Li1 Rb2 Se4 Ta1 (Fddd, #70) by r2SCAN+rVV10 => volume per atom 31.7 A^3/atom
Ba1 Mg4 Zn9 (I4/mcm, #140) by r²SCAN => Ba 5d projected DOS at the Fermi level (states/eV per Ba atom) 0.68, Zn 3d projected DOS at the Fermi level (states/eV per Zn atom) 0.004
F6 In1 Na1 W1 (P3̄1c, #163) by r2SCAN+U => absolute value of eQV_zz/h at the indium nucleus 27.9 MHz, highest ν_NQR(In) 4.66 MHz, principal component of the electric field gradient at the tungsten site 39.3 ×10²¹ V/m², asymmetry parameter of the electric field gradient at W 0.00, principal component of the electric field gradient at the fluorine site 8.04 ×10²¹ V/m², asymmetry parameter of the electric field gradient at F 0.40
Ca2 Ni2 O5 (Pbam, #55) by r2SCAN+U => product of resistivity and electron mean free path along the least favourable axis 92.4 ×10⁻¹⁶ Ω m², spin polarization of the current 100 %
Pt1 Sr2 Zn3 (Fmmm, #69) by r²SCAN => interband ε_2 at 0.5 eV 87, interband ε_2 at 0.75 eV 33, interband ε_2 at 1 eV 15, interband ε_2 at 1.25 eV 13, interband ε_2 at 1.5 eV 17, interband ε_2 at 2 eV 8.6
In5 Ti1 Zr6 (P2/m, #10) by r²SCAN => Zr 4d projected DOS at the Fermi level (states/eV per Zr atom) 0.99, Ti 3d projected DOS at the Fermi level (states/eV per Ti atom) 0.85, In 5s projected DOS at the Fermi level (states/eV per In atom) 0.015, In 5p projected DOS at the Fermi level (states/eV per In atom) 0.23
Al1 Ga1 Pd2 (P2₁, #4) by r²SCAN => heat of formation -0.79 eV/atom
Br3 I3 Ti2 (P6̄2m, #189) by r2SCAN+U+rVV10 => m_e* 5.60 m₀
In1 Mg2 Pt3 Y3 (Amm2, #38) by r²SCAN => reflectivity (450 nm) 48 %, reflectivity (550 nm) 53 %, reflectivity (633 nm) 50 %, reflectivity (650 nm) 50 %
CaBiRuO6 (P-31c) by r²SCAN => bulk modulus B 100 GPa
Ta5Ru6Sn (P2/m) by r²SCAN => volume per atom 15.8 A^3/atom
Sc3SI4Br3 (P3m1) by r2SCAN + SOC => energy separation of the spin-split valence bands 0.00 meV, valence-band spin-splitting strength α_v 0.05 eV Å, magnitude of the conduction-band spin splitting 0.00 meV
Bi2 La6 Zn1 (P6̄2m, #189) by r2SCAN+rVV10 => stiffness matrix element C11 69.3 GPa, stiffness matrix element C12 29.8 GPa, stiffness matrix element C13 33.9 GPa, stiffness matrix element C33 69.2 GPa, stiffness matrix element C44 28.7 GPa
Ga6 La1 Rh1 (P4/mmm, #123) by r²SCAN => interband ε_2 at 3 eV 18, interband ε_2 at 5 eV 8.8
ZrTi2Ni9 (R-3m) by r²SCAN => density of states at the Fermi level 0.23 per eV per atom
Bi1 Ca1 Co1 O5 (P2₁/c, #14) by r2SCAN+U => absolute value of eQV_zz/h at the bismuth nucleus 234 MHz, highest ν_NQR(Bi) 36.4 MHz, principal component of the electric field gradient at the cobalt site 16.5 ×10²¹ V/m², asymmetry parameter of the electric field gradient at Co 0.20, absolute value of eQV_zz/h at the cobalt nucleus 168 MHz, highest ν_NQR(Co) 35.9 MHz
inverse Heusler Mn₂NiGa (F4̄3m, #216) by r²SCAN => volume per atom 12.9 A^3/atom
Cs4 Se9 Sn3 Sr1 (R3, #146) by r2SCAN+rVV10 => Pugh's ratio B/G 1.85, speed of sound (longitudinal) 2.72 km s⁻¹, sound velocity v_T (shear mode) 1.52 km s⁻¹, average elastic wave velocity v_m 1.70 km s⁻¹, T_Debye 155 K, minimal lattice thermal conductivity (k_min) 0.30 W m⁻¹ K⁻¹
Ca2 Mn1 O6 Pu1 (R3̄, #148) by r2SCAN+U => E_hull 91 meV atom⁻¹, mass density 6.26 g/cm³, ΔE_f with SOC -2.985 eV/atom
Au1 Ru1 Y4 (C2/c, #15) by r²SCAN => product of resistivity and electron mean free path along the least favourable axis 30.5 ×10⁻¹⁶ Ω m²
tetragonal Ba₂YTaO₆ by r²SCAN => theoretical dE_g^dir/d ln V -3.53 eV, incompressibility K 146 GPa; vs measured: Ba2YTaO6 (Fm-3m): bulk modulus 157 GPa (powder, synchrotron X-ray diffraction in a diamond anvil cell)
ZrTe5 (Cm) by r2SCAN+rVV10 => stiffness matrix element C46 0.3 GPa
Ca2 In3 La1 (Cmmm, #65) by r²SCAN => stiffness matrix element C11 87.4 GPa, stiffness matrix element C12 6.7 GPa, stiffness matrix element C13 33.6 GPa, stiffness matrix element C22 84.1 GPa, stiffness matrix element C23 35.1 GPa, stiffness matrix element C33 58.7 GPa
Br5 Pu1 Rb1 (C2/c, #15) by r2SCAN+rVV10 => m_e* 13.00 m₀